Simulation summary

crystal  space group  system  method  result  observed
ThOS  P4/nmm  temperature: 300  self-consistent phonons (a learned potential corrected by PBEsol, on DFT's structure as the potential relaxed it when warm)  minimum static SCPH frequency in the superlattice at 300 K with a PBEsol-corrected potential 47 1/cm; lowest static phonon frequency among modes that double the unit cell at 300 K from SCPH using a potential corrected to PBEsol 47 1/cm; static frequency of the lowest zone-center optical phonon at 300 K (SCPH, PBEsol-corrected potential) 93 1/cm; degree of anharmonicity at 300 K from SCPH with a PBEsol-corrected machine-learning potential 0.20; V(300 K) from SCPH with a PBEsol-corrected MLIP 17.45 Å3/atom; phonon free energy Fph (300 K, SCPH, PBEsol-corrected machine-learning force field) 6.6 meV atom⁻¹  volume = 17.62 Å³/atom (100 K, diffraction)
NaOCN  R3m  -  optB86b-vdW  net magnetic moment μ 0.0 μB/atom  -
ZnTl₂I₄  I4̄2m  -  r²SCAN+rVV10  net magnetic moment μ 0.0 μB/atom  -
SnCsAs  Pmn2₁  -  r2SCAN meta-GGA  mass density 4.89 g/cc; E_coh 2.71 eV per atom  -